First-principles data

compound & symmetry & case & lab value & method & remark & result \\
\hline
ordered Mg$_{0.2}$Cd$_{0.8}$Se$_{0.2}$Te$_{0.8}$ & R3m & - & - & rev-vdW-DF2 & - & atomic volume 34.5 Å³/atom \\
CaCu5-type SrPt$_{5}$ & - & -2.4% biaxial strain in the (10-10) plane & - & CHGNet 0.3.0 (machine-learned potential) & - & lowest zone-center optical phonon frequency (negative if imaginary) 29.18 cm⁻¹ \\
titanium tantalum niobium nitride (TiTa$_{3}$Nb$_{2}$N$_{6}$) & R32 & - & - & r2SCAN+SOC & - & E$_{f}$ -1.37 eV/atom \\
PbCd$_{3}$Se$_{2}$Te$_{2}$ & Cm & - & - & PBEsol & - & lowest zone-center optical phonon frequency (negative if imaginary) 45.05 cm⁻¹ \\
intermetallic CaAg$_{2}$Sn$_{3}$ & P6/mmm & - & - & MS-PBEl & - & density of states within about 0.2 eV of the Fermi energy 0.395 states/eV per atom \\
F & Cmce & - & - & DD-r2SCANH & - & calculated smallest direct gap 13.21 eV \\
cesium strontium phosphide (CsSrP) & R-3m & - & - & PBEsol & - & atomic volume 38.4 Å³/atom \\
tin cadmium selenide (SnCd$_{4}$Se$_{5}$) & I-4 & +2% biaxial strain in the (001) plane & - & PET-MAD-S 1.6 (machine-learned potential) & - & atomic volume 30.8 Å³/atom \\
K$_{2}$CaH$_{3}$F & Immm & - & - & HSE06+BSE & - & binding energy of the lowest Q = 0 exciton 1.169 eV; first bright exciton energy E$_{X}$ 3.340 eV; n at 589 nm including e–h interaction 1.877 \\
Ba2Bi3 & Immm & +1% biaxial strain in the (001) plane & - & r2SCAN+D3(BJ) & - & density of states within about 0.2 eV of the Fermi energy 0.439 states/eV per atom; strain-induced change in total energy 1.998 meV per atom; average in-plane stress (σ$_{xx}$ + σ$_{yy}$)/2 (tensile > 0) 0.830 GPa \\
nickel germanide (NiGe) & Pm-3m & - & - & r2SCAN-L & - & calculated E$_{gap}$ 0.00 eV \\
yttrium thallium selenide (YTlSe$_{2}$) & P6$_{3}$/mmc & -1% biaxial strain in the (0001) plane & unstrained YTlSe2 (monoclinic): density 6.34 g/cm³ (X-ray) & r2SCAN & - & cell parameter a 4.118 Å; lattice parameter c 15.67 Å; ρ$_{calc}$ 6.514 g/cm³; average nearest-neighbor distance 2.980 Å; shortest bond length from Y to its first coordination sphere 2.868 Å; longest Y–X distance (X = first-shell neighbor) 2.868 Å \\
kusachiite (Bi$_{2}$CuO$_{4}$) & - & - & - & LDA & not the ground state & total magnetic moment per atom 0.12 μB per atom \\
Pt & - & - & a = 3.92 Å (fcc), density 21.4 g/cm³ (at STP) & r2SCAN & - & cell parameter a 3.940 Å; ρ$_{calc}$ 21.18 g/cm³; average nearest-neighbor distance 2.786 Å; shortest distance between platinum and a neighbouring atom 2.786 Å \\
titanium nickel silicide (TiNiSi$_{2}$) & P4/nmm & - & - & PBEsol & - & K$_{0}$ 148 GPa \\
BN & P-6m2 & - & - & LDA & - & total-energy difference E − E_P63/mmc -0.63 meV per atom \\